First-principles data

Calculations on Cu5Ti (F-43m) ([110] axis strained uniaxially by +0.5%) with HISS yield a volume of 12.8 Å³ per atom.
With PBEsol, we obtain for Ag2S2SiTe2Zn (Cm) a volume of 24.1 Å³ per atom.
With r²SCAN, we obtain for SSr2Te (P4/nmm) a volume of 36.8 Å³ per atom.
With PBEsol+D3, we obtain for AgPS2 (P4mm) a volume of 17.5 Å³ per atom.
With r²SCAN, we obtain for In2Ga5PSb6 (R3m) (at 1 GPa) a volume of 28.8 Å³ per atom.
Calculations on BaO6TeW (P3) with r²SCAN yield a volume of 16.3 Å³ per atom.
With r2SCAN+D3(BJ), we obtain for HfSe4Te (C2/m) a volume of 26.6 Å³ per atom.
Calculations on BiS3Sb3Te3 (Imm2) with r²SCAN yield a volume of 28.2 Å³ per atom.
Calculations on AgH6IrLi2 (P-3m1) with LDA yield a volume of 9.9 Å³ per atom.
Calculations on AgTlGeF6 (F-43m) with PBEsol yield a volume of 16.8 Å³ per atom.
With PET-OMAD-S (machine-learned potential), we obtain for C4Si2TiW (P3m1) (P3m1 ordered phase, 40% dissimilar pairs) a volume of 11.6 Å³ per atom.
Calculations on HgMg2S4Zn (Cm) with HSE06 yield a volume of 22.7 Å³ per atom.
With PET-MAD-S 1.6 (machine-learned potential), we obtain for AgInSe2 (P4/mmm) a volume of 22.4 Å³ per atom. As measured, AgInSe2 (I-42d) has a volume of 27.00 Å³/atom (diffraction).
Calculations on CCuNO (Cmcm) (pressure: 8 GPa) with HSE06+D3 yield a volume of 10.6 Å³ per atom.
With PBEsol, we obtain for Ba2InP2 (Cmc21) ((001)-plane biaxial strain: +1.5%) a volume of 31.1 Å³ per atom.
Calculations on PSi3Ta4 (R-3m) with PBEsol yield a volume of 16.4 Å³ per atom.